{"formula": "monoclinic GaSiGe2", "sg": "P2", "xc": "LDA", "lattice parameter a [Å]": 2.747, "cell parameter along the b axis [Å]": 7.116, "c [Å]": 3.751, "ρ [g/cm^3]": 5.899, "average nearest-neighbor distance ⟨dNN⟩ [Å]": 2.563}
{"formula": "tetragonal Ga2Ta3", "sg": "P4/mbm", "xc": "PBEsol", "ΔHf [eV/atom]": -0.32}
{"formula": "orthorhombic Mn3CuZn4", "sg": "Cmmm", "case": "[010], [001] shear strain component = +1.2%", "xc": "PBEsol", "net magnetization [μB/atom]": 1.03}
{"formula": "trigonal Se", "sg": "P3221", "xc": "r2SCAN+rVV10", "calculated lowest direct bandgap [eV]": 1.236, "measured": "smallest direct gap = 1.95 eV (at an unstated temperature)"}
{"formula": "Pb3Sn2O7", "sg": "Cmcm", "xc": "PBEsol", "mean atomic volume [Å^3/atom]": 14.5}
{"formula": "hexagonal SnSSe", "sg": "P63mc", "xc": "PBE+D3(BJ)", "lattice parameter a [Å]": 3.754, "c [Å]": 11.78, "ρ [g/cm^3]": 5.308, "average nearest-neighbor distance ⟨dNN⟩ [Å]": 2.643, "minimum first-shell distance around Sn [Å]": 2.614, "longest center-to-vertex distance in the Sn coordination polyhedron [Å]": 2.702}
{"formula": "B1 NaF", "xc": "GW (G0W0 from PBE)", "calculated bandgap energy [eV]": 10.36, "measured": "band gap = 11.5 eV"}
{"formula": "orthorhombic PdNiSi2", "sg": "Pmc21", "xc": "SevenNet-l3i5 (machine-learned potential)", "mean atomic volume [Å^3/atom]": 13.6}
{"formula": "Ga3AlO6", "sg": "R3", "case": "+1.5% uniaxial strain along [0001]", "xc": "GW (G0W0 from PBE)", "calculated bandgap energy [eV]": 5.27, "measured": "Al0.5Ga1.5O3 (alloy, monoclinic beta, C2/m): band gap = 5.15 eV (film, XPS energy loss onset)"}
{"formula": "trigonal ScCu2GaO4", "sg": "P-3m1", "xc": "r²SCAN", "CBM effective mass [m0]": 0.50}
{"formula": "HgZn5SeTe5", "sg": "P3m1", "xc": "HSE06@PBE", "calculated bandgap energy [eV]": 0.80}
{"formula": "orthorhombic MgFeF4", "sg": "Cmmm", "case": "under uniaxial strain of -2.25% in the [001] direction", "xc": "PBE", "net magnetization [μB/atom]": 0.67}